MnFeO3 (space group Ibca) was studied in r²SCAN+U, where its current spin polarization along the optimal direction equals 0.0 %, its max. AM spin splitting equals 0.00 eV and its average AM spin splitting equals 0.000 eV.
Within r²SCAN+U, EuRhSi (space group P4/nmm) is found to have an E(trivalent) − E(divalent) of 0.53 eV per ion and a (V_divalent − V_trivalent)/V_divalent of 11.4 %.
LiFeS2 (space group I-42d) was studied in r²SCAN linear response, Monte Carlo, where its T_N (linear response) equals 986 K.
RbBi2CuTe4 (space group Cmcm) was studied in r²SCAN+rVV10, where its shear modulus equals 14 GPa and its Young's modulus equals 37 GPa.
Within DFT (PBE), Ag4GeTe3 (space group P63/mmc) is found to have a density ρ of 7.13 g/cc, an E_compound − E_competing phases of 26 meV atom⁻¹ and an energy of cohesion of 2.67 eV/atom.
Within PBEsol+U+V, K2MnPdCl6 (space group P21/c) (element: Pd) is found to have an average Hubbard interaction ⟨U⟩ by the linear-response (LR) method of 5.88 eV, a metal–ligand Hubbard ⟨V⟩ (LR) of 0.71 eV and a d character of the VBM (PBEsol+U+V) of 18 %.
CsFeF3 (space group C2/m) was studied in r²SCAN+rVV10, where its density ρ equals 5.06 g/cc, its E_compound − E_competing phases equals 34 meV atom⁻¹ and its energy of cohesion equals 4.37 eV/atom.
Rb2LiAlF6 (space group R-3m) was studied in hybrid DFT (HSE06), where its computed energy band gap equals 9.80 eV.
Ga2SnSe3 (space group P3m1) was studied in r²SCAN+rVV10, where its density ρ equals 5.07 g/cc, its E_compound − E_competing phases equals 45 meV atom⁻¹ and its energy of cohesion equals 3.50 eV/atom.
Within DFT (r2SCAN), CuFeO(AsO4) (space group C2/c) is found to have a density ρ of 4.82 g/cc, an E_compound − E_competing phases of 58 meV atom⁻¹ and an energy of cohesion of 4.46 eV/atom.
Within r²SCANh, Na2HgO2 (space group I4/mmm) is found to have a volume of 15.2 Å3/atom. Measurements on it find a volume of 15.49 Å³/atom (diffraction).
Within r²SCAN+rVV10, CsAgBrCl2 (space group I4/mmm) is found to have a volume of 28.1 Å3/atom.
Cs2ThSe3 (space group C2/m) was studied in r²SCAN+rVV10, where its net magnetic moment μ equals 0.00 Bohr magnetons per atom.
Within DFT (PBE), CsV2F6 (space group Fd-3m) is found to have a density ρ of 3.89 g/cc, an E_compound − E_competing phases of -52 meV atom⁻¹, an energy of cohesion of 4.89 eV/atom and a DOS(E_F) of 0.53 per eV per atom.
Within DFT (PBE), MnAu3 (space group I4/mmm) is found to have a largest atomic magnetic moment of 4.11 μB, a saturation magnetization of 0.00 T, a magnitude of the spin polarization at the Fermi level of 0.0 % and an energy gain of the FM state over the most stable alternative spin configuration of 0.0 meV per magnetic atom.
Li2BeF4 (space group Cm) was studied in DFT (r2SCAN), where its net magnetic moment μ equals 0.00 Bohr magnetons per atom.
MnPt3Si (space group P4/nmm) was studied in DFT (PBE), where its volume equals 15.3 Å3/atom.
SrCuSeF (space group P4/nmm) was studied in HSEsol, where its ΔH_f equals -2.26 eV/atom.
Ca2BiVO6 (space group Cmc21) was studied in DFT (r2SCAN), where its shear modulus equals 31.6 GPa and its Young's modulus equals 82 GPa.
Within r²SCAN+U, CaMn3GeO8 (space group Cm) is found to have a net magnetic moment μ of 0.00 Bohr magnetons per atom.
Within DFT (r2SCAN), CaZn2Al2 (space group I4/mmm) is found to have a volume of 19.0 Å3/atom.
Within DFT (PBEsol), Ba2Ag2FeO2Se2 (space group I4/mmm) is found to have a largest atomic magnetic moment of 3.15 μB and a saturation magnetization of 0.00 T.
Co2(SO4)(OH)4·H2O (space group C2/c) was studied in r²SCAN+rVV10, where its density ρ equals 2.99 g/cc, its E_compound − E_competing phases equals 28 meV atom⁻¹ and its energy of cohesion equals 4.15 eV/atom.
Na2NiIO6 (space group C2) was studied in r²SCAN+U, where its density ρ equals 4.44 g/cc and its E_compound − E_competing phases equals 46 meV atom⁻¹.